DFT results

## rutile VO2 [P4_2/mnm]
PBE results
average volume per atom: 10 Å^3/atom
expt.: volume 9.77 Å³/atom (diffraction)

## indium gallium antimonide (InGaSb2) [R3m]
r2SCAN results
unit-cell parameter a: 4.486 Å
unit cell dimension c: 44.10 Å

## Co-Cu compound Co3Cu [P-6m2]
PET-OMat-S (machine-learned potential) results
c44: 60.36 GPa

## indium gallium aluminum oxide (InGaAl2O6) [R3]
PBE results
ρ: 5.549 g/cm³
⟨dNN⟩: 1.926 Å
unit-cell parameter a: 5.069 Å
unit cell dimension c: 13.49 Å
mean bond length at the Ga site for 6-fold coordination: 2.038 Å
mean bond length at the In site for 6-fold coordination: 2.201 Å

## B11 TiAg [P4/nmm]
PBE results
unit-cell parameter a: 2.914 Å
unit cell dimension c: 8.220 Å
ρ: 7.407 g/cm³
⟨dNN⟩: 2.854 Å
shortest interatomic contact: 2.793 Å
expt.: a = 4.11 Å (tP4)

## gallium sulfide (Ga2S3) [R-3], (11-20) facet, 12.4 Å film
r2SCAN results
remark: doubtful: the cells may differ in a second way, such as a distortion that only some of them made, so their differences needn't come from the stated change
EA: 4.6 eV

## GeSiP2 [Cm]
r2SCAN results
density of electronic states g(E) within roughly 0.2 eV on either side of the Fermi level: 0.182 states/eV per atom
average vF: 13.72 10⁵ m/s

## Hf-Ta-In compound Hf9Ta3In10 [C2/m]
PBE results
density of electronic states g(E) within roughly 0.4 eV on either side of the Fermi level: 0.853 states/eV per atom
alloy formation enthalpy from the P63/mmc parent compounds Ta6In5 and Hf6In5: -16.14 meV/atom

## lithium tantalum niobium oxide (Li2TaNbO6) [R3]
PBE results
alloy formation enthalpy from the R3c parent compounds LiNbO3 and LiTaO3: 2.068 meV/atom

## Ru-Pt compound RuPt4 [Immm], (001) facet, 20.7 Å film
PBEsol results
E_surf: 2.1 J/m^2

## Sr2NF, (11-20) film, about 8 Å thick ({110} on the underlying cubic axes), with Cl for the outermost F
HSE06 results
EA: 1.5 eV

## Pd-Zn-Pb compound Pd6ZnPb [P4/mmm], Al replacing Pb (Al_Pb), 1 in 4
LDA results
remark: doubtful: it includes the strain energy of another functional's geometry
ΔE_sub: -1.6 eV